rutile hafnia
functional: LDA
cell volume per atom: 12.1 Å3/atom
experiment: HfO2 (P21/c): volume = 11.53 Å³/atom (diffraction)

TaNb (#123)
functional: PBE
cell volume per atom: 18.2 Å3/atom

Ta2W3Ge5Si5 (Cm), -2.4% uniaxial strain along [010]
functional: PET-OMAD-S (machine-learned potential)
cell volume per atom: 14.3 Å3/atom

MgBi2TiO6 (#148), ε_biax = +3% in the (0001) plane
functional: SevenNet-0+D3(BJ) (machine-learned potential)
cell volume per atom: 12.9 Å3/atom